Simulation summary

compound  symmetry  theory  remark  volume per atom [Å3/atom]  experiment
zinc oxide (ZnO)  -  PET-OMAD-S+D3(BJ) (machine-learned potential)  -  12  volume 11.90 Å³/atom (298 K, diffraction)
barium manganese oxide (Ba2MnO3)  C2/c  PET-OMat-S (machine-learned potential)  not the ground state  19  Ba2MnO3 (Cc): volume 17.88 Å³/atom (diffraction)
In4SiGe3O14  R-3m  SevenNet-0+D3(BJ) (machine-learned potential)  -  11  -
SiO2  Pna21  non-SCC DFTB (tight binding)  -  14  SiO2 (P3221): volume 12.56 Å³/atom (298 K, diffraction)
tantalum molybdenum tungsten oxide (Ta2MoWO11)  R3m  PBE+D3(BJ)  -  16  -
Hf2SnGeO8  Immm  GGA-PBE  -  12  -
HfPtS4  C2/m  PBE+D3(BJ)  -  20  -
B1 GaAs  -  GFN1-xTB (tight binding)  -  20  GaAs (F-43m): volume 22.59 Å³/atom (diffraction)
Hf2ZrNbTi4Si8  Pmm2  PET-OMat-S (machine-learned potential)  -  16  -
yttrium indium nitride (YInN2)  P4/mmm  GGA-PBE  -  14  -
MoSi2-type TaNi2  -  GGA-PBE  -  13  volume 13.11 Å³/atom (diffraction)
CuAl5 intermetallic  Cmmm  PET-MAD-S 1.6 (machine-learned potential)  -  15  -
copper aluminum telluride (CuAlTe2)  I-42d  GGA-PBEsol  -  27  -
NbW3  P4/mmm  GGA-PBEsol  -  16  -
lead lanthanum niobium sulfide (Pb2LaNbS6)  Pmm2  MACE-MPA-0 (machine-learned potential)  -  31  -
Li2Ga2SO3  Pc  SevenNet-0 (machine-learned potential)  -  13  -
MgSiO3  C2/m  GGA-PBE  -  10  MgSiO3 (Pbca): volume 10.43 Å³/atom (diffraction)
tungsten oxide (WO3)  Cmcm  PBE+U  -  14  WO3 (P21/c): volume 13.22 Å³/atom (diffraction)
MgGe3O4  P21/m  GGA-PBEsol  -  13  -
CdZnSSe  Pmc21  r²SCAN  -  24  -
alpha-GeTe  R3m  GGA-PBE  -  28  GeTe (Fm-3m): volume 27.27 Å³/atom (diffraction)
TiRuNiGa intermetallic  P4mm  PET-MAD-S 1.6 (machine-learned potential)  -  13  -
Au9Cd3SnPb2  R3  GGA-PBEsol  -  21  -
YInSi2O7  C2  GGA-PBE  -  13  -
A15 Nb3Ir  -  PW91  -  17  volume 16.89 Å³/atom (diffraction)
aluminum indium nitride (AlInN2)  R3m  GGA-PBEsol  -  13  -
zirconium nitride (ZrN)  Immm  PET-OMAD-S (machine-learned potential)  -  12  ZrN (Fm-3m): volume 11.99 Å³/atom (diffraction)
zinc telluride (ZnTe)  -  RPBE  -  32  volume 28.22 Å³/atom (diffraction)
ZrMoN2  P-6m2  r²SCAN  -  11  -
lutetium fluoride (LuF3)  P-3m1  GGA-PBEsol  -  14  -
NiAu intermetallic  R-3m  GGA-PBE  -  15  -
Cs2SnICl5  I4mm  GGA-PBE  -  37  -